TaZrC2 [P-4m2] / DFT (PBE) / computed energy gap: 0.00 eV
rhombohedral KNbO3 [R3m], -2.25% biaxial strain in the (0001) plane / DFT (PBE) (remark: doubtful) / reciprocal of the direction-averaged inverse hole effective mass: 1.491 m_0
Ti2WAl5 [P4/mmm] / PET-OMAD-S (machine-learned potential) / bulk elastic modulus: 124 GPa
cuprite cuprous oxide, [001] axis strained uniaxially by +1% / rigid-ion Morse (force field) (remark: without LO-TO splitting) / highest-frequency Γ mode without LO–TO splitting: 713 1/cm [experimental value: unstrained Cu2O (Pn-3m): highest zone-centre phonon 79 meV (Γ4- (Γ15-) mode)]
Ti2NbTaN4 [Cmmm] / r2SCAN meta-GGA / average volume per atom: 10.1 Å^3/atom
MgZnSe2 [P3m1] / PET-OMAD-S (machine-learned potential) (remark: without LO-TO splitting) / highest-frequency Γ mode without LO–TO splitting: 288 1/cm
tetragonal lithium indium oxide, (001)-plane biaxial strain: -1% / DFT (PBEsol) / strain perpendicular to the (001) plane: 1.753 %
epsilon-dititanium nitride / r2SCAN meta-GGA / DOS within ~0.2 eV of E_F: 0.444 states/eV per atom
blue gold (AuIn2) / DFT (PBE) / DOS within ~0.2 eV of E_F: 0.351 states/eV per atom / average Fermi velocity: 11.66 10⁵ m/s
rock-salt lithium chloride [Fm-3m] / DFT (PBEsol) / polycrystalline shear modulus in the Voigt-Reuss-Hill approximation: 23.91 GPa / Young's modulus E in the Hill approximation: 58.54 GPa / C11: 64.32 GPa / C12: 20.92 GPa / C44: 25.50 GPa [experimental value: shear modulus 19.3 GPa, Young's modulus 47.97 GPa (NaCl structure, polycrystal, 298 K, Voigt-Reuss-Hill average of single-crystal constants, from single-crystal elastic constants), C11 49.4 GPa (rock-salt, single crystal, 298 K), C12 23.1 GPa (single crystal, 295 K), C44 24.9 GPa (rock salt, single crystal)]
HgZnSe2 [P3m1] / HSE06 hybrid DFT / computed energy gap: 0.82 eV
MgAgAs-type YAuPb / PET-OMAD-S (machine-learned potential) / formation energy from the elements: -0.73 eV atom⁻¹
ScInN2 [R-3m] / GW (G₀W₀@PBE) / computed energy gap: 2.95 eV
B2 VRu [Pm-3m], +5.4% shear deformation between [001] and [110] / DFT-LDA / DOS within ~0.2 eV of E_F: 1.594 states/eV per atom / average Fermi velocity: 3.017 10⁵ m/s
La2Bi [I4/mmm] / DFT (PBEsol) / average volume per atom: 32.7 Å^3/atom
AgAl3 [P-3m1] / AM05 / computed energy gap: 0.00 eV
TaVN2 [P-6m2] / DFT (PBEsol) / average volume per atom: 9.6 Å^3/atom
ZrV2C3 [I4/mmm], with the lattice vectors of ZrTa2C3 / DFT-LDA / computed energy gap: 0.00 eV
defect chalcopyrite zinc thiogallate / DFT (PBEsol) (remark: doubtful) / avg. NN distance r_NN: 2.290 angstrom
TaWN [P4/nmm] / r2SCAN meta-GGA (remark: doubtful: it includes the strain energy of another functional's geometry) / formation energy from the elements: -0.83 eV atom⁻¹
NiRuAl [P3m1] / DFT (PBEsol) (remark: doubtful: the k-mesh, or the interpolation on it, may be too coarse) / phonon-limited basal-plane resistivity at room temperature: 39.13 μΩ-cm / e-ph resistivity at room temperature (I ∥ c): 36.05 μΩ-cm / electron-phonon coupling parameter: 0.429 / electron mean free path at room temperature: 4.202 nm
delafossite CuInO2 [R-3m] / PET-OMAD-S (machine-learned potential) / bulk elastic modulus: 132 GPa
rock-salt ZrN [Fm-3m], +3.6% biaxial strain in the (001) plane / DFT (PBE) / computed energy gap: 0.00 eV [experimental value: unstrained ZrN (NaCl type, Fm-3m): band gap 0 eV (a metal, no gap)]
3R-silver indium oxide, (0001)-plane biaxial strain: +4.5% / DFT (PBEsol) / lattice parameter a: 3.422 angstrom / c-axis length: 18.36 angstrom / density ρ: 6.815 g/cm^3 / avg. NN distance r_NN: 2.098 angstrom / smallest first-neighbour distance of oxygen: 2.060 angstrom / longest center-to-vertex distance in the O coordination polyhedron: 2.214 angstrom [experimental value: unstrained AgInO2 (3-layer polytype, R-3m): a = 3.276, c = 18.875 Å (powder X-ray diffraction)]